Simulation summary

PBEsol run on PbMgSSe (R3m) (remark: without LO-TO splitting) finished: top optical phonon = 231 cm⁻¹
r2SCAN+D4 run on SiSeS (P21, monoclinic) finished: energy of mixing from SiS2 and SiSe2 in the P21/c structure = 4.945 meV/atom
LDA run on Cu2TlAlSe4 (I-4) finished: volume = 22.7 Å³ per atom
AM05 run on In3GaPSb3 (R3m, rhombohedral) finished: density of states within about 0.2 eV of the Fermi level = 0.045 states/eV per atom
r2SCAN run on WVSiN (Pmm2) finished: density = 9.472 g/cm³, mean distance to the nearest neighbour = 2.203 Å, lattice constant a = 2.739 Å, lattice constant b = 2.866 Å, lattice constant c = 6.183 Å, mean distance from the V site to its 2 nearest neighbours = 2.062 Å
PET-MAD-S 1.6 (machine-learned potential) run on SrCaMgPSb (Cmc21) finished: energy of formation = -1.19 eV per atom
rev-vdW-DF2 run on B3N2As (C222, orthorhombic) finished: calculated band gap = 0.62 eV
PBEsol run on Zn4SSe3 (P3m1, trigonal) finished: lowest optical phonon at the zone centre (negative if imaginary) = 43.07 cm⁻¹, mean electronic relative permittivity = 6.941, long-wavelength refractive index (mean over directions) = 2.635
r2SCAN run on MgZnO2 (P-4m2, tetragonal), biaxial ε∥ = +1%, (001) plane finished: strain normal to the (001) plane = -1.647 %
PBEsol run on SnGePb6 (P3m1) finished: density of states within about 0.2 eV of the Fermi level = 0.309 states/eV per atom
rVV10 run on Hf2Pt2Se7Te (P3m1), at 2 GPa (remark: without LO-TO splitting) finished: top optical phonon = 215 cm⁻¹
r2SCAN+D3(BJ) run on SrO (P63/mmc, hexagonal), initial structure: P63/mmc (remark: without LO-TO splitting) finished: top optical phonon = 325 cm⁻¹ [experiment: SrO (Fm-3m): highest zone-centre phonon 224 cm⁻¹]
PET-OMAD-S (machine-learned potential) run on Nb2W3C2N3 (P3m1, trigonal) (remark: without LO-TO splitting) finished: top optical phonon = 708 cm⁻¹
MACE-MPA-0 (machine-learned potential) run on Sr3TiAl2O9 (P-3m1, trigonal) finished: bulk modulus = 157 GPa
r2SCAN run on MgTiZn (P4/nmm, tetragonal) finished: density = 4.353 g/cm³, mean distance to the nearest neighbour = 2.748 Å, lattice constant a = 3.181 Å, lattice constant c = 10.37 Å, mean distance from the Ti site to its 13 nearest neighbours = 2.919 Å
PBEsol run on LiYS2 (R3m) finished: static permittivity = 20.5